Simulation summary

Crystal  Symmetry  Case  Method  Remark  Result  measured
ZnTiCl6  R-3, rhombohedral  -  rSCAN  doubtful: it includes the strain energy of another functional's geometry  formation energy -1.6 eV per atom  -
CuAsN2  Fdd2, orthorhombic  I-4 order  DFT (PBEsol)  -  reflectance at 589 nm 32.55 %; refractive index at 589 nm 3.098; extinction coefficient at 589 nm 1.256; refractive index at 193 nm 2.269; extinction coefficient at 193 nm 1.329  -
Cu2MgSnS3Se  Cc, monoclinic  on the lattice of Cu2CdSnS3Se  DFT (PBEsol)  -  density of states within about 0.4 eV of the Fermi level 0.351 states/eV per atom  -
SrZrN2  I-42d  at 1.5 GPa  DFT (r2SCAN)  -  hole mass (harmonic mean over directions) 1.117 m_e  -
AgScSeS  R3m, rhombohedral  -  hybrid DFT (HSE06)  -  calculated band gap 2.1 eV  -
C6H16O14  P-1  at 1 GPa  rVV10  -  volume 7 Å³ per atom  C6H16O14 (P-1) at ambient pressure: volume = 7.50 Å³/atom (295 K, diffraction)
CrAu3  I4/mmm, tetragonal  -  DFT (PBEsol)  -  bulk modulus 162 GPa  -
Co3Bi  I4/mmm, tetragonal  -  LDA+SOC  -  magnetic moment 0.7 μB per atom  -